First-principles data

crystal, space group, system, method, remark, atomic volume [Å³/atom], experimental value
W3TaS8, P-6m2, -, GFN1-xTB (tight binding), -, 17.0, -
LaOs4As12, Im-3, -1.6% uniaxial strain along [111], DFT (r2SCAN), -, 18.4, -
cubic Ta15Ru, "Pm-3m, No. 221", external pressure of 5 GPa, DFT (PBEsol), -, 17.0, -
MgSc4Co5, P4/mmm, -, DFT (PBEsol), -, 14.3, -
cubic RhCoAl2, "Fm-3m, No. 225", -, DFT (r2SCAN), -, 12.3, -
tetragonal HfTi4N5, "I4/mmm, No. 139", -, GFN1-xTB (tight binding), -, 9.4, -
monoclinic CdHgS2, "Cm, No. 8", -, DFT (PBEsol), -, 25.0, -
cubic WCo, "Pm-3m, No. 221", -, DFT (r2SCAN), not the ground state, 13.5, -
rhombohedral ScGa6As7, "R3m, No. 160", -, hybrid DFT (HSE06), -, 23.6, -
rhombohedral Nb4WSe10, "R3m, No. 160", under biaxial strain of +1.5% in the (0001) plane, r2SCAN+rVV10, -, 22.3, -
cubic sodium hexafluorotantalate, "Fm-3m, No. 225", -, hybrid DFT (HSE06), -, 18.6, -
TlPtF3, Pm-3m, -, MACE-MPA-0 (machine-learned potential), -, 17.2, -
orthorhombic Rh4CuAl3, "Pmmm, No. 47", external pressure of 1.5 GPa, PET-OMAD-S (machine-learned potential), -, 12.8, -
Ta3N5, Cmcm, +3% uniaxial strain along [001], DFT (PBEsol), -, 12.9, unstrained Ta3N5 (Cmcm): volume = 12.73 Å³/atom (diffraction)
tetragonal Ti4MoRh3, "P4/mmm, No. 123", -, PET-OMat-S (machine-learned potential), -, 15.2, -
orthorhombic BaIn2, "Imma, No. 74", -, HISS, -, 32.2, -
hcp magnesium metal, "P6_3/mmc, No. 194", under biaxial strain of +3% in the (0001) plane, EAM (force field), -, 23.8, unstrained Mg (P63/mmc): volume = 23.79 Å³/atom (diffraction)
orthorhombic Sr2Rh2Ni, "Immm, No. 71", -, PET-OMat-S (machine-learned potential), -, 22.0, -
trigonal Cd3Zn5S4Se4, "P3m1, No. 156", -, MACE-MPA-0 (machine-learned potential), -, 24.2, -
orthorhombic Fe2AlB2, "Cmmm, No. 65", parallel spin alignment, DFT-LDA, doubtful, 8.6, Fe2AlB2 (Cmmm): volume = 9.28 Å³/atom (diffraction)
La4PtZn2Pd, Pmm2, -, DFT (r2SCAN), -, 26.5, -
tetragonal Ba2ZrS2Te2, "I4/mmm, No. 139", [001] axis strained uniaxially by -1.5%, mBEEF, -, 32.0, -
Rb2NaTa3O9, P-3m1, -, DFT (PBEsol), -, 12.8, -
orthorhombic MgRuCuZn, "Pmmm, No. 47", -, vdW-DF2, -, 15.2, -